Simulation summary

[GGA-PBEsol] Hf3MoC2N2 [R-3m]: calculated band-gap energy = 0.00 eV
[PBEsol+D3] Ga2SbAs [Ima2] (remark: doubtful: it includes the strain energy of another functional's geometry): energy per atom referenced to the Cmmm atomic arrangement = 13.70 meV/atom
[GW (G₀W₀@PBEsol)] Mg2Ti2Ir2InAl [P-4m2], +1% biaxial strain in the (001) plane, other dimensions held: calculated band-gap energy = 1.02 eV
[LDA] Ta-Ru-W-Mo compound TaRuW2Mo2 [I4/mmm]: cell volume per atom = 15.2 Å3/atom
[GGA-PBEsol] Cd-Lu-Pt compound Cd2LuPt [Cmcm]: formation enthalpy = -0.60 eV per atom
[PET-OMat-S (machine-learned potential)] Ca-La-Mg-Cu compound CaLaMg4Cu4 [P-1]: G_Hill = 19.01 GPa, modulus of elasticity (Hill average) = 50.28 GPa, Poisson's ratio (Voigt–Reuss–Hill average) = 0.323, longitudinal wave velocity of the polycrystalline aggregate = 4.227 km/s, polycrystalline shear wave velocity = 2.163 km/s, Debye temperature Θ_D from the average sound velocity = 258.7 K
[HSE] SrTiN2O8 [C2/c], (100)-plane biaxial strain: -2.4%: calculated smallest direct gap = 3.815 eV
[MACE-MPA-0 (machine-learned potential)] Mg-Zr-Cu-Rh compound MgZrCuRh [P-42m] (remark: without LO-TO splitting): top zone-centre optical mode = 264 cm-1
[r²SCAN] magnesium lanthanum cobalt oxide MgLa2CoO6 [R-3], [0001] axis strained uniaxially by -0.8%: cell volume per atom = 11.3 Å3/atom
[GGA-PBEsol] hafnium molybdenum tungsten oxide Hf2MoWO10 [Pm], (001)-plane biaxial strain: +0.5%: cell volume per atom = 12.8 Å3/atom
[SevenNet-0 (machine-learned potential)] Li6PO5Br [F-43m], (001)-plane biaxial strain: +1%: cell volume per atom = 11.5 Å3/atom
[vdW-DF2] sodium lithium tin chloride NaLiSn2Cl6 [R3]: m_e* = 1.40 m_e
[LDA+U] strontium molybdenum cadmium oxide Sr2MoCdO6 [Fm-3m] (remark: doubtful): m_h* (harmonic average over directions) = 0.623 m_e
[MS2] yttrium lead carbide Y3PbC [Pm-3m], (110) plane strained biaxially by +1.6%, remaining dimensions unchanged: calculated band-gap energy = 0.00 eV
[HSE] MgMn2Hg2Te5 [Imm2], on the lattice of MgCd2Hg2Te5: net magnetization = 1.00 μB/atom
[SevenNet-l3i5 (machine-learned potential)] MnGe4Se5 [Immm] (remark: without LO-TO splitting): top zone-centre optical mode = 180 cm-1
[r²SCAN] Au-Pd-In-Sn compound AuPd2InSn4 [P-3m1]: formation enthalpy = -0.28 eV per atom
[MACE-MPA-0 (machine-learned potential)] Zr3PdNiCuAl3 [P-6], (11-20)-plane biaxial strain: +1.5%: E(ε) − E(0) = 3.770 meV/atom, ⟨σ_∥⟩ (tension positive) = 2.349 GPa
[GGA-PBEsol] SnSeO [P31], (0001)-plane biaxial strain: -0.5%: m_e* = 0.23 m_e
[r2SCAN+rVV10] ScCoBC [Pmc21]: average DOS within approximately ±0.4 eV of the Fermi level = 0.565 states/eV per atom, energy per atom referenced to the Pmm2 atomic arrangement = -45.50 meV/atom
[MACE-MPA-0 (machine-learned potential)] Rh-Co-Pt compound RhCo6Pt [P4/mmm]: frequency of the lowest Γ-point optical mode (negative values denote imaginary frequencies) = 99.75 cm-1
[BEEF-vdW] barium bismuth oxide BaBiO3 [P-1] (remark: doubtful: so small a gap may close between the k-points): calculated band-gap energy = 0.06 eV
[GGA-PBEsol] Sr4As2ClBr [P-1]: formation enthalpy = -1.64 eV per atom
[r²SCAN] Sr-Cu-Ga-Sn compound Sr2Cu3GaSn4 [P-4m2]: formation enthalpy = -0.38 eV per atom
[LDA] Nb-Mo-Ni compound Nb4Mo3Ni2 [P-3m1], fixed Nb4Mo3Ru2 cell: calculated band-gap energy = 0.00 eV
[OFR2] Sr-Ca-Au-Ga compound SrCaAu2Ga2 [P-3m1] (remark: doubtful: the k-mesh, or the interpolation on it, may be too coarse): average DOS within approximately ±0.2 eV of the Fermi level = 0.549 states/eV per atom
[evGW0@r2SCAN] epsilon-InSe [P-6m2], [11-20] axis strained by +3.6%, remaining dimensions unchanged: calculated smallest direct gap = 1.135 eV; vs experiment: unstrained InSe (P-6m2): band gap = 1.31 eV (4 K, near-band-edge photoluminescence peak)
[r²SCAN] sodium aluminum silicide NaAlSi [P4/nmm]: average DOS within approximately ±0.2 eV of the Fermi level = 0.105 states/eV per atom
[r²SCAN] Mo-Cu compound Mo4Cu3 [Fmmm]: cell volume per atom = 13.9 Å3/atom
[HSE] Ti3VCrN5 [R3m]: average DOS within approximately ±0.2 eV of the Fermi level = 0.211 states/eV per atom, spin polarisation near the Fermi level = -36.11 %, largest atomic spin magnetic moment = 2.513 μB
[PBEsol+DMFT] vanadium telluride VTe [Cmcm], (001)-plane biaxial strain: -2%: largest screened d-shell local moment in the paramagnetic phase = 2.781 μB, largest instantaneous d-electron local moment = 3.022 μB
[HSE] sodium gold carbide NaAuC2 [P4/mmm], (001)-plane biaxial strain: +1%: calculated smallest direct gap = 2.243 eV, E(ε) − E(0) = 0.562 meV/atom, ⟨σ_∥⟩ (tension positive) = 0.470 GPa